Simulation summary

PBEsol gives Zn6SeSTe4 [#5] a mean atomic volume of 25.4 Å3/atom. MACE-MPA-0+D3(BJ) (machine-learned potential) predicts that Li2GeO3 [Cmc21] has a mean atomic volume of 10.7 Å3/atom. As measured, it has a volume of 10.66 Å³/atom (diffraction). rev-vdW-DF2 gives Ge2Sc2Se5 [#164] a mean atomic volume of 23.5 Å3/atom. PET-MAD-S 1.6+D3(BJ) (machine-learned potential) gives In3P2As [#44] a mean atomic volume of 26.2 Å3/atom. GFN1-xTB (tight binding) predicts that Al4PAs3 [#38] has a mean atomic volume of 21.5 Å3/atom. PBE predicts that the Ti-Au compound TiAu3 [#139] has a mean atomic volume of 17.3 Å3/atom. GFN1-xTB (tight binding) gives SnGe2Si9 [P31m] a mean atomic volume of 23.0 Å3/atom. RPBE predicts that SrPbTi2O6 (strontium lead titanium oxide) [#121] (remark: doubtful) has a mean atomic volume of 12.7 Å3/atom. r2SCAN+D3(BJ) predicts that Sb2S3 [#12] has a mean atomic volume of 25.4 Å3/atom. When Sb2S3 (Pnma) is measured, the volume is 24.41 Å³/atom (diffraction). r2SCAN gives AlGa3Sb3As [Amm2] a mean atomic volume of 27.5 Å3/atom. PBE+D3(BJ) predicts that SnPtS4 (tin platinum sulfide) [#12] has a mean atomic volume of 20.4 Å3/atom. PBE+D3(BJ) gives Al8Te3Se3S2 [Pm] a mean atomic volume of 25.9 Å3/atom. PBEsol gives Hg2SeTe [#156] a mean atomic volume of 31.7 Å3/atom. PBEsol gives Zn4HfSnO8 (zinc hafnium tin oxide) [#216] a mean atomic volume of 11.6 Å3/atom. PET-MAD-S 1.6 (machine-learned potential) predicts that PbSiGe2 [#160] has a mean atomic volume of 26.5 Å3/atom. PET-OMat-S (machine-learned potential) gives Ni2GeSi [#26] a mean atomic volume of 12.9 Å3/atom. CHGNet 0.3.0+D3(BJ) (machine-learned potential) gives SnO (tin oxide) [#31] a mean atomic volume of 18.6 Å3/atom. When SnO (P4/nmm) is measured, the volume is 18.13 Å³/atom (296 K, diffraction). r2SCAN+D3(BJ) predicts that MoSSe [#8] has a mean atomic volume of 19.2 Å3/atom. PBE gives tetragonal zircon VBiO4 a mean atomic volume of 14.8 Å3/atom. As measured, it has a volume of 14.63 Å³/atom (diffraction). PBE predicts that rhombohedral AlF3 has a mean atomic volume of 11.8 Å3/atom. Experimentally, it has a volume of 10.92 Å³/atom (diffraction). SevenNet-0 (machine-learned potential) predicts that Al5Cu2Rh5NbTi [#99] has a mean atomic volume of 14.0 Å3/atom. PBE gives InGaNAs [P3m1] a mean atomic volume of 19.7 Å3/atom. LDA predicts that PtNiSi2 (platinum nickel silicide) [#26] has a mean atomic volume of 13.1 Å3/atom. PBE predicts that scheelite-type WPbO4 has a mean atomic volume of 15.9 Å3/atom. In the lab, it shows a volume of 15.28 Å³/atom (diffraction).